Computed values

[CAM-B3LYP] Mg2BrI3 in Pm: calculated energy band gap = 7.27 eV
[r2SCAN] Nb2C in P-3m1, +1.6% biaxial strain in the (10-10) plane: calculated energy band gap = 0.00 eV [experiment: unstrained NbC0.5 (alloy, orthorhombic): band gap = 0 eV (a metal, no gap)]
[r2SCAN] CrGe in P213, +1.5% biaxial strain in the (001) plane: calculated energy band gap = 0.00 eV
[r2SCAN] B20 NiSi in P213, -1.2% uniaxial strain along [111]: calculated energy band gap = 0.00 eV [experiment: unstrained NiSi (Pnma): band gap = 0 eV (metallic, no gap)]
[HSE06] hexagonal TaSnSe₂ in P6̄m2, under uniaxial strain of -2.25% in the [11̄00] direction: calculated energy band gap = 0.00 eV
[GW (G0W0 from PBEsol)] Cd2Zn4SeS5 in P1: calculated energy band gap = 2.38 eV
[r2SCAN] cubic C in Fd3̄m, under uniaxial strain of +2.4% in the [111] direction: calculated energy band gap = 4.25 eV [experiment: unstrained C (diamond, Fd-3m): band gap = 5.47 eV (300 K)]
[HSE06] trigonal FrKAg₂Te₂ in P3̄m1: calculated energy band gap = 1.21 eV
[HSE06] rhombohedral SrMgSe₂ in R3m: calculated energy band gap = 3.02 eV
[LDA] hexagonal PtO₂ in P6₃mc, +2% biaxial strain parallel to (0001): calculated energy band gap = 0.96 eV [experiment: PtO2 (P-3m1): band gap = 1.8 eV (nanostructure, quoted from Jin et al.)]
[HSE06] tetragonal BaGa₃In in I4mm, in the unit cell of BaGa₃Al: calculated energy band gap = 0.00 eV
[HSE06] tetragonal CuPS₃ in P4₂/mnm: calculated energy band gap = 2.26 eV [experiment: band gap = 2.2 eV (298 K, UV-vis diffuse reflectance)]
[rVV10] 1T-HfTe2 in P-3m1, at 1 GPa: calculated energy band gap = 0.00 eV
[PBEsol+SOC] Zr2Co2FeNi in C2/m: calculated energy band gap = 0.00 eV
[CAM-B3LYP] trigonal Sn₂TiS₂Se₄ in P3̄m1, +3% biaxial strain parallel to (0001): calculated energy band gap = 3.30 eV
[LDA] tetragonal Ti₃HfIn₂ in P4/mmm: calculated energy band gap = 0.00 eV
[evGW@r²SCAN] tetragonal Tl₂SCl₄IBr in I4mm, in the unit cell of Cs₂SCl₄IBr: calculated energy band gap = 3.57 eV
[DD-PBE0+SOC] orthorhombic TaBiV₂O₁₀ in Amm2, in the unit cell of TaNbV₂O₁₀: calculated energy band gap = 2.79 eV
[r²SCAN+D3(BJ)-ATM] triclinic Ga₂Si₂S₃O₃ in P1: calculated energy band gap = 2.32 eV
[DD-r²SCANH] ScAlN2 in Pmc21: calculated energy band gap = 3.28 eV
[optB86b-vdW] trigonal Rh₂Al₂Sn in P3̄m1: calculated energy band gap = 0.00 eV
[LDA] Fe2CoPb in F-43m: calculated energy band gap = 0.00 eV
[r2SCAN] orthorhombic LaTlOSe₂ in Aem2: calculated energy band gap = 0.82 eV
[TPSS] β-SrSi₂ in I4₁/amd: calculated energy band gap = 0.00 eV [experiment: SrSi2 (P4132): band gap = 0.04 eV (infrared optical conductivity)]